Simulation summary

| formula | space group | system | theory | mean atomic volume [Å3/atom] | measured |
|---|---|---|---|---|---|
| C8H8OS2 | P-1 | - | r2SCAN+D3(BJ) | 10.2 | volume = 10.56 Å³/atom (123 K, diffraction) |
| barium hexafluorostannate | Fm$\bar{3}$m, no. 225 | +0.8% isotropic strain within the (111) plane | DFT-r2SCAN | 23.7 | - |
| BiBa<sub>2</sub>KO<sub>5</sub> | Immm, #71 | biaxially strained by -0.5% in the (010) plane | SG4 | 18.5 | - |
| 2H-NiSrO<sub>3</sub> | - | 6 GPa | DFT-HSE06 | 11.3 | - |
| Al<sub>2</sub>Ni<sub>3</sub>PdTi<sub>2</sub> | P3m1, #156 | - | DFT-r2SCAN | 13.8 | - |
| ordered Si<sub>0.5</sub>Ge<sub>0.375</sub>Sn<sub>0.125</sub> | Pmm2, #25 | biaxially strained by +3% in the (010) plane | GFN1-xTB (tight binding) | 24.9 | - |
| Zr<sub>3</sub>TiS<sub>6</sub>Se<sub>2</sub> | R-3m, #166 | - | DFT-HSE06 | 23.4 | - |
| Sc<sub>2</sub>BaTe<sub>4</sub>O<sub>12</sub> | P-1, #2 | -1.2% [100] uniaxial strain | DFT-PBEsol | 16.5 | - |
| Zn<sub>3</sub>Ga<sub>2</sub>RuSc<sub>3</sub> | P-62m, #189 | - | DFT-HSE06 | 17.6 | - |
| WV2S6 | C2/m | - | rev-vdW-DF2 | 17.5 | - |
| CsSe<sub>3</sub> | P-1, #2 | +1.6% [001] uniaxial strain | DFT-PBEsol | 33.6 | - |
| NbN | I41md | - | DFT-r2SCAN | 10.9 | NbN (Fm-3m): volume = 10.47 Å³/atom (diffraction) |
| Mn<sub>5</sub>Hf<sub>4</sub>Y | P4/mmm, #123 | - | PET-OMat-S (machine-learned potential) | 16.7 | - |
| Ga<sub>2</sub>PdAu<sub>2</sub>La | P-3m1, #164 | - | DFT-PBEsol | 19.4 | - |
| Mn3Fe2Ni | I4/mmm | - | SevenNet-l3i5 (machine-learned potential) | 11.7 | - |
| ZrPb<sub>2</sub>O<sub>2</sub>Se<sub>2</sub> | I4/mmm, #139 | +1% [110] uniaxial strain | DFT-PBEsol | 20.0 | - |
| CuV<sub>2</sub> | Fmmm, #69 | biaxially strained by +0.8% in the (001) plane | DFT-PBEsol | 12.5 | - |
| ScTlK<sub>2</sub>Cl<sub>6</sub> | P4/mmm, #123 | - | PET-OMAD-S (machine-learned potential) | 31.7 | - |
| SrLa2Nb2O9 | I4/mmm | - | MACE-MPA-0 (machine-learned potential) | 14.5 | - |
| Mn<sub>6</sub>Cd<sub>4</sub>TeS<sub>3</sub>Se<sub>6</sub> | Pm, #6 | - | DFT-PBEsol | 25.5 | - |
| L12 GaFe<sub>3</sub> | - | - | DFT-r2SCAN | 12.1 | volume = 12.45 Å³/atom (diffraction) |
| InGe<sub>2</sub>Te<sub>3</sub> | Immm, #71 | - | DFT-PBEsol | 26.9 | - |
| CO<sub>2</sub> phase III | - | 0.5 GPa | r2SCAN+D4 | 13.1 | CO2 (Pa-3) at ambient pressure: volume = 14.82 Å³/atom (150 K, diffraction) |
| CdRbCO<sub>3</sub>F | P-6m2, #187 | - | r2SCAN+D4 | 14.5 | CdRbCO3F (P-6c2): volume = 15.23 Å³/atom (293 K, diffraction) |
| C<sub>7</sub>H<sub>3</sub>F<sub>2</sub>Sb | P2<sub>1</sub>/m, #11 | - | HSE06+D3(BJ) | 12.7 | - |
| BiSnAu<sub>2</sub>In | C2/m, #12 | - | MACE-MPA-0 (machine-learned potential) | 26.1 | - |
| Al<sub>8</sub>Fe<sub>4</sub>Hf | I4/mmm, #139 | 5 GPa | r2SCAN+rVV10 | 13.4 | - |
| Os2Sb2TeS | P-1 | -3.6% uniaxial strain along [010] | DFT-PBEsol | 19.9 | - |
| BSe | R-3m, #166 | 3 GPa | r2SCAN+D4 | 15.2 | - |
| HfGeSi<sub>2</sub>O<sub>8</sub> | P3, #143 | biaxially strained by +1.6% in the (0001) plane | DFT-r2SCAN | 19.1 | - |
| V<sub>2</sub>CuO<sub>6</sub> | P-1, #2 | -1% [001] uniaxial strain | MACE-MPA-0+D3(BJ) (machine-learned potential) | 12.2 | - |
| Al<sub>2</sub>AgCo | Fm-3m, #225 | - | DFT-r2SCAN | 13.6 | - |